DFT results

Crystal; Symmetry; Case; Functional; Remark; Bulk modulus [GPa]; expt.
trigonal Mo₃VS₇Se; P3m1, trigonal; on the lattice of NbMo3S7Se; r2SCAN+D3(BJ); -; 49; -
tetragonal SnSc₂YC; P4/mmm, tetragonal; -; MACE-MPA-0 (machine-learned potential); -; 91; -
tetragonal MnLi₂Cl₄; I4̄, tetragonal; -; DFT-PBEsol; -; 19; -
trigonal Pt₇Co₂; P3̄1m, trigonal; -; DFT-PBEsol; -; 270; -
Fe6NO; R-3; -; SevenNet-l3i5 (machine-learned potential); -; 382; -
tetragonal Ni₉Ru₂Cr; P4/mmm, tetragonal; -; SevenNet-l3i5 (machine-learned potential); -; 234; -
orthorhombic CuCoPtSc; Pmmm, orthorhombic; -; PET-OMat-S (machine-learned potential); -; 146; -
Ti7InN2; Fm-3m; -; MACE-MPA-0 (machine-learned potential); -; 132; -
Ga4C3; R-3m; on the lattice of Al4C3; DFT (r2SCAN); -; 213; -
B2 NiAl; Pm-3m; -; optB88-vdW; -; 159; bulk modulus = 158 GPa
trigonal NiSrSeO₆; P312, trigonal; -; DFT (r2SCAN); -; 122; -
cubic ordered Sn₀.₅Ge₀.₅; F4̄3m, cubic; -; DFT-PBEsol; -; 53; -
rhombohedral PbZrMg₂O₆; R3, rhombohedral; on the lattice of Mg2ZrSnO6; DFT-PBEsol; -; 163; -
tetragonal TaBaNO₂; P4/mmm, tetragonal; -; DFT (LDA); -; 216; -
hexagonal NiMn₄C₂As; P6̄m2, hexagonal; -; hybrid DFT (HSE06); doubtful; 114; -
orthorhombic ordered Mg₀.₅Hg₀.₅S; Pmc2₁, orthorhombic; -; SevenNet-l3i5 (machine-learned potential); -; 47; -
tetragonal MoMn₅Si₂; P4̄m2, tetragonal; -; PET-OMat-S (machine-learned potential); -; 210; -
hexagonal AlTaTi; P6₃/mmc, hexagonal; -; EAM (force field); -; 113; -
monoclinic ScLaNa₂Te₄; P2/m, monoclinic; -; PET-OMat-S (machine-learned potential); -; 29; -
monoclinic MnGeTe₄; C2/m, monoclinic; -; rVV10; -; 41; -
Nb3AlN; Cmcm; on the lattice of Nb3GaN; DFT (r2SCAN); -; 219; -
monoclinic IrAg₂BaF₈; P2/m, monoclinic; -; SevenNet-0 (machine-learned potential); -; 31; -
rhombohedral MoLu₆O₁₂; R3̄, rhombohedral; -; PET-OMAD-S (machine-learned potential); -; 113; -
K2Na2PoS; P4/nmm; -; PET-MAD-S 1.6+D3(BJ) (machine-learned potential); -; 22; -
orthorhombic Ni₃PdCo; Imm2, orthorhombic; -; EAM (force field); -; 160; -
hexagonal CuBa₂LiAs₂; P6̄m2, hexagonal; -; DFT-PBEsol; -; 48; -
monoclinic Ru₂Zr₃Si₄; C2/m, monoclinic; -; PET-OMat-S (machine-learned potential); -; 155; -
orthorhombic Hg₃BeSTe₃; Amm2, orthorhombic; -; PET-OMat-S (machine-learned potential); -; 41; -
orthorhombic Sb₄N₆S; Pnnm, orthorhombic; -; DFT (r2SCAN); -; 38; -
double perovskite cesium sodium scandium chloride; Fm3̄m, cubic; -; PBEsol+U+D3(BJ); -; 27; -
CaIn2Bi; P4/mmm; -; WC; -; 39; -
monoclinic Mo₂ZnMgO₈; P2, monoclinic; -; DFT-PBEsol; -; 145; -